First-principles data

DFT (PBE) run on fluorite-type CoSi2 finished: density of states within about 0.2 eV of the Fermi level = 0.350 states/eV per atom, mean Fermi velocity = 7.363 10⁵ m/s, shear modulus (Hill average) = 66.19 GPa, Young's modulus (Hill average) = 176.8 GPa, elastic constant C11 = 238.0 GPa, elastic constant C12 = 149.5 GPa [expt.: Young's modulus = 160 GPa, C11 = 225 GPa (single crystal, 298 K, ultrasonic), C12 = 138 GPa (single crystal, 298 K, ultrasonic)]
DFT-LDA run on Al5V2 (P4/mbm), under uniaxial strain of -0.5% in the [100] direction finished: density of states within about 0.4 eV of the Fermi level = 0.601 states/eV per atom
DFT (PBEsol) run on Li2AgHF2 (P-3m1) finished: formation energy = -1.4 eV/atom
DFT (PBE) run on cubic perovskite HfPbO3 finished: Poisson's ratio (Hill average) = 0.279, longitudinal speed of sound in a polycrystal = 5.312 km/s, transverse speed of sound in a polycrystal = 2.942 km/s, elastic Debye temperature = 400.3 K
HSE06@PBE run on NbBiPb2O6 (Amm2) finished: calculated band gap = 2.6 eV
SevenNet-l3i5 (machine-learned potential) run on PdNi3Si4 (Pm), -1.2% uniaxial strain along [001] finished: energy relative to the unstrained cell = 0.502 meV/atom, uniaxial stress, positive in tension = -1.010 GPa
rev-vdW-DF2 run on ZrTe2 (P-3m1) (remark: without LO-TO splitting) finished: highest zone-center phonon = 211 cm-1
MACE-MPA-0 (machine-learned potential) run on Li4PCl (R-3m), (0001) plane strained biaxially by +1% finished: volume = 20 Å³/atom
DFT (PBEsol) run on Cs2PtI6 (Fm-3m), +0.8% biaxial strain in the (111) plane (remark: doubtful) finished: hole mass (harmonic mean over directions) = 0.779 m_e
WC run on Co (Im-3m) finished: magnetic moment = 1.7 μB/atom [expt.: saturation moment per atom = 1.41 μB (bcc)]
revPBE run on VScPSb (P6_3mc), under +1.12% shear between [0001] and [11-20] (remark: doubtful) finished: density of states within about 0.2 eV of the Fermi level = 0.332 states/eV per atom
optB88-vdW run on beta1-ZnNi finished: volume = 12 Å³/atom [expt.: volume = 12.19 Å³/atom (diffraction)]